* Ca2MgPd2 (space group Immm): hybrid DFT (HSE06) theoretical band gap 0.00 eV
* TiTaSi, (100) film, about 11 Å thick (on the ordered crystal's own axes): hybrid DFT (HSE06) theoretical band gap 0.00 eV
* BaPdSn3 (space group I4mm), (100) surface, 9.8 Å film: BEEF-vdW theoretical band gap 0.00 eV
* ZrTiSi (space group I4/mmm), (001) surface, 14.7 Å film: DFT (r2SCAN) theoretical band gap 0.00 eV
* monoclinic ZrO2 (space group P2_1/c), (110) facet, 3.6 Å thick: optB88-vdW theoretical band gap 3.90 eV; vs experiment: bulk ZrO2 (P21/c): band gap 5.5 eV
* BaMgAu2Zn (space group I-4m2): r2SCAN+SOC theoretical band gap 0.00 eV
* Cs2BaSn2S4 (space group C2/m): DFT (PBEsol) theoretical band gap 0.83 eV
* Ag2Al (space group C2/c), (110) facet, 8.2 Å thick: DFT (PBEsol) theoretical band gap 0.00 eV
* InGa5Te3Se3 (space group Cm): HISS theoretical band gap 2.03 eV
* Zn2ZrTi3O10 (space group Cm): GW (G0W0 from r2SCAN) theoretical band gap 4.67 eV
* Pb4STe2Se (space group I4/mmm): MS1 theoretical band gap 0.36 eV
* NdCo2P2 (space group I4/mmm), (101) facet, 3.5 Å thick: PBEsol+DMFT (remark: 4f levels left out) theoretical band gap 0.00 eV
* AgBS2 (space group C2/c), (001) surface, 11.6 Å film: HSEsol theoretical band gap 2.85 eV
* CaPdMnGe2 (space group I-4m2), (100) facet, 6.2 Å thick: hybrid DFT (HSE06) theoretical band gap 0.00 eV
* Ni8Te (space group I4/mmm), (001) facet, 5.4 Å thick: PBEsol+DMFT theoretical band gap 0.00 eV
* MnP-type PtGe (space group Pnma), (110) facet, 7.8 Å thick: hybrid DFT (HSE06) theoretical band gap 0.00 eV; vs experiment: bulk PtGe (Pnma): band gap 0 eV (a metal, no gap)
* MoBiO4 (space group Pnc2), (010) facet, 5.4 Å thick: hybrid DFT (HSE06) theoretical band gap 0.98 eV
* Ca3YZr2N6, (010) film, about 10 Å thick ({11-20} on the underlying hexagonal axes), with Mg for the outermost Ca: hybrid DFT (HSE06) theoretical band gap 0.00 eV
* Mg2ZnO3 (space group Cmmm), (010) surface, 19.1 Å film: N12-SX theoretical band gap 3.12 eV
* ZnBi2F8 (space group C2/m): DFT (r2SCAN) theoretical band gap 5.10 eV
* BaCaAuO2Cl (space group P2/m): hybrid DFT (HSE06) theoretical band gap 3.57 eV
* La4PdZn (space group P4/mcc), (101) facet, 9.3 Å thick: hybrid DFT (HSE06) theoretical band gap 0.00 eV
* As2SO (space group P-1): optB88-vdW theoretical band gap 0.00 eV
* RbBeF3 (space group P2_12_12_1), (001) facet, 12.5 Å thick: HSEsol theoretical band gap 8.36 eV